{"formula": "Sc6TaSbO2", "sg": "Fm-3m", "xc": "WC", "density of electronic states g(E) within roughly 0.2 eV on either side of the Fermi level [states/eV per atom]": 1.211}
{"formula": "Ti4TaCu3", "sg": "P4/mmm", "xc": "DFT-PBEsol", "shear modulus (VRH average) [GPa]": 33.13, "VRH Young's modulus [GPa]": 92.27, "elastic constant C11 [GPa]": 165.1, "elastic constant C12 [GPa]": 118.0, "elastic constant C13 [GPa]": 136.8, "elastic constant C33 [GPa]": 194.8}
{"formula": "ilmenite ZnSnO3", "case": "under biaxial strain of +3% in the (0001) plane, other dimensions fixed", "xc": "DFT-PBEsol", "remark": "doubtful", "static dielectric constant": 20}
{"formula": "MnIr3", "sg": "P4/mmm", "xc": "DFT-PBEsol", "remark": "not the ground state", "density of electronic states g(E) within roughly 0.4 eV on either side of the Fermi level [states/eV per atom]": 0.997, "highest Γ-point phonon frequency of the simulation cell [cm-1]": 260.5, "largest atomic spin magnetic moment [μ_B]": 2.312}
{"formula": "CsRbAuCl", "sg": "F-43m", "xc": "DFT-HSE06", "volume [Å3/atom]": 37}
{"formula": "Ca2VNi2", "sg": "C2/m", "xc": "DFT-r2SCAN", "formation energy per atom [eV per atom]": 0.0}
{"formula": "BaNiO3", "sg": "P63mc", "case": "-1% biaxial strain in the (0001) plane", "xc": "DFT-PBEsol", "softest optical mode frequency at q = 0 (negative if unstable) [cm-1]": 35.47}
{"formula": "V2CGe", "sg": "P63/mmc", "case": "at 9 GPa", "xc": "PET-OMat-S (machine-learned potential)", "volume [Å3/atom]": 11}
{"formula": "MgBe2Zn2Se5", "sg": "R3m", "xc": "DFT-r2SCAN", "volume [Å3/atom]": 21}
{"formula": "Mo2TaVC4", "sg": "R-3m", "xc": "MACE-MPA-0 (machine-learned potential)", "shear modulus (VRH average) [GPa]": 163.5, "VRH Young's modulus [GPa]": 421.1, "elastic constant C11 [GPa]": 534.6, "elastic constant C12 [GPa]": 222.7, "elastic constant C13 [GPa]": 240.9, "elastic constant C33 [GPa]": 501.4}
{"formula": "bulk Janus 3R-MoSSe", "case": "at 4 GPa", "xc": "GFN1-xTB (tight binding)", "remark": "doubtful: it relaxed to a cell whose proportions differ from the given one's by over 8%; without LO-TO splitting", "highest-frequency Γ mode without LO–TO splitting [cm-1]": 371, "experiment": "MoSSe (Janus 2H-type monolayer, P3m1): highest zone-centre phonon 444 cm⁻¹ (monolayer, 10 K, Raman)"}
{"formula": "CaSi3Ge", "sg": "Fmm2", "xc": "DFT-PBEsol", "remark": "without LO-TO splitting", "highest-frequency Γ mode without LO–TO splitting [cm-1]": 332}
{"formula": "Cu2Ag5", "sg": "C2/m", "xc": "DFT-r2SCAN", "calculated energy band gap [eV]": 0.0}
{"formula": "NiSiGe", "sg": "Pmn21", "xc": "DFT-PBEsol", "remark": "without LO-TO splitting", "highest-frequency Γ mode without LO–TO splitting [cm-1]": 393}
{"formula": "AlInO2Cl2", "sg": "Pmm2", "xc": "HSE06+D3(BJ)", "remark": "doubtful: the cell and its end members may not have kept one structure", "mixing energy relative to InOCl and AlOCl in the Pmmn structure [meV atom⁻¹]": 92.58}
{"formula": "ZrSnS2Te2", "sg": "P3m1", "case": "+1.5% [11-20] uniaxial strain", "xc": "rVV10", "softest optical mode frequency at q = 0 (negative if unstable) [cm-1]": 21.13}
{"formula": "cubic BaFeO3", "sg": "Pm-3m", "xc": "OFR2", "volume [Å3/atom]": 12, "experiment": "BaFeO3 (R3m): volume 13.08 Å³/atom (293 K, diffraction)"}
{"formula": "Ti3N2", "sg": "R3m", "xc": "DFT-HSE06", "remark": "doubtful: it includes the strain energy of another functional's geometry", "formation energy per atom [eV per atom]": -1.5}
{"formula": "MoCr7", "sg": "I4/mmm", "xc": "DFT (LDA)", "density of electronic states g(E) within roughly 0.2 eV on either side of the Fermi level [states/eV per atom]": 0.769}
{"formula": "WNbSi", "sg": "Pmmn", "xc": "PBEsol+DMFT", "largest paramagnetic-state d-shell local moment at long times [μ_B]": 0.150, "largest equal-time local magnetic moment of any d shell [μ_B]": 1.736, "quasiparticle mass enhancement 1/Z": 1.094}
{"formula": "AuSn2", "sg": "R-3m", "case": "applied [11-20]–[0001] shear of +0.75%", "xc": "DFT-r2SCAN", "remark": "without LO-TO splitting", "highest-frequency Γ mode without LO–TO splitting [cm-1]": 106}
{"formula": "NaHg2AlS4", "sg": "I-42m", "xc": "SOGGA11-X", "calculated energy band gap [eV]": 3.7}
{"formula": "BaCaMo4O8", "sg": "Amm2", "case": "+3.6% [001] uniaxial strain", "xc": "DFT-r2SCAN", "calculated energy band gap [eV]": 0.0}
{"formula": "Fr2MoAgCl6", "sg": "Fm-3m", "xc": "DFT-HSE06", "largest atomic spin magnetic moment [μ_B]": 2.323}